Simulation summary

Compound	Symmetry	System	Functional	Remark	Calculated band gap [eV]	measured
3C-silicon carbide	-	at 20 GPa	GFN1-xTB (tight binding)	-	1.87	SiC (3C, zincblende, F-43m) at ambient pressure: band gap 2.4 eV (298 K)
trigonal HfSiC2	P3m1	+3% uniaxial strain along [1-100], other dimensions held	HSE06@PBE	-	2.13	-
rhombohedral MgCdSSe	R3m	-	PW91	-	1.59	-
zinc-blende InP	F-43m	-0.75% uniaxial strain along [001]	HSE06	-	1.26	unstrained InP (zincblende, F-43m): band gap 1.34 eV (300 K, direct)
rock-salt SrSe	Fm-3m	-1.6% uniaxial strain along [110]	GW (G₀W₀@PBE)	-	3.38	unstrained SrSe (NaCl type, Fm-3m): band gap 3.81 eV (single crystal, 2 K, indirect, X conduction band to Gamma valence band)
rock-salt strontium oxide	-	-0.5% biaxial strain in the (111) plane	GW (G₀W₀@PBE)	-	4.90	unstrained SrO (NaCl type, Fm-3m): band gap 6.0 eV (approximate)
AlAs (aluminum arsenide)	-	-2% biaxial strain in the (111) plane	B3LYP	-	2.74	unstrained AlAs (zincblende, F-43m): band gap 2.15 eV (300 K, indirect, excitonic gap, photoluminescence)
CaMg2As2	P-3m1	at 1 GPa	HSE06@PBE	-	1.91	-
rhombohedral CdCl2 (cadmium chloride)	R-3m	+1.2% biaxial strain in the (0001) plane	r2SCAN+rVV10	-	3.94	unstrained CdCl2 (R-3m): band gap 6.4 eV (single crystal, near-normal-incidence reflectance)
wurtzite beryllium telluride	P6_3mc	-	SCAN	-	2.47	BeTe (F-43m): band gap 2.8 eV (indirect)
antifluorite lithium telluride	-	-	PBE	-	2.51	-
rock-salt calcium selenide	Fm-3m	at 2 GPa	PBE0@PBE	-	3.66	CaSe (NaCl structure, Fm-3m) at ambient pressure: band gap 3.85 eV (2 K, indirect, X-Gamma)
alpha-boron	R-3m	-	HSE06	-	2.11	B (phase not stated): band gap 1.5 eV (0 K)
hexagonal KAs4O6Cl	P6/mmm	-	PBEsol+SOC	-	3.21	-
antifluorite sodium telluride	-	-	HSE06	-	2.88	-
half-Heusler ScPtSb	F-43m	-	PBEsol	-	0.67	-
Ta2RuAl	I4/mmm	on the lattice of Ta2RuCu	r2SCAN	-	0.00	-
tetragonal Ge2SiC	P-4m2	-2% uniaxial strain along [001]	PBE	-	0.00	-
ScAlN2	P4/mmm	+3.6% uniaxial strain along [110], other dimensions held	LDA	-	0.53	-
cubic boron antimonide	-	-	HSE06	-	1.27	-
akimotoite (MgSiO3)	R-3	-	HSE06@PBE	-	8.00	MgSiO3 (enstatite, Pbca): band gap 8.8 eV (300 K, normal-incidence specular reflectance)
CdTe (cadmium telluride)	-	-1.5% biaxial strain in the (001) plane	HSE06	-	1.59	unstrained CdTe (F-43m): band gap 1.45 eV (bulk)
hexagonal ZnS (zinc sulphide)	P6_3/mmc	-	LDA (VWN)	doubtful: the gap is so narrow that the bands may be crossed or inverted	0.14	ZnS (phase not stated): band gap 3.6 eV (300 K)
hexagonal SiGe	P-6m2	-2.4% biaxial strain in the (10-10) plane	HSE06	-	0.64	Si0.5Ge0.5 (alloy, amorphous): optical gap 1.45 eV (film, hydrogenated a-Si,Ge:H, about 50 at.% Ge, glow discharge, Tauc plot)
GaP (gallium phosphide)	-	-	GW (G₀W₀@PBE)	-	2.06	band gap 2.24 eV (p-type)
rock-salt BaS	Fm-3m	-	GW (G₀W₀@LDA)	-	3.58	band gap 4.0 eV
cubic Ru4Nb3TaSb4	P-43m	-	WC	-	0.29	-
hexagonal AlCu2Ag	P-6m2	on the lattice of AgCu2Sn	r2SCAN+D3(BJ)-ATM	-	0.00	-
hexagonal InGaO3	P63/mmc	+1.6% uniaxial strain along [0001], other dimensions held	HSE06@PBE	-	3.01	unstrained InGaO3 (β-Ga2O3 type, C2/m): band gap 3.3 eV (approximate)
tetragonal In2SbAs	P-4m2	-	PBE	-	0.00	InAs0.50Sb0.50 (alloy, zinc blende, F-43m): band gap 0.11 eV (film, 5 K, magneto-infrared transmission)
GaN (gallium nitride)	-	-3% uniaxial strain along [0001], other dimensions held	LDA	-	2.34	unstrained GaN (wurtzite, P63mc): band gap 3.44 eV (300 K)
tetragonal Cs2ICl	P4/mmm	-	PBEsol	-	4.04	-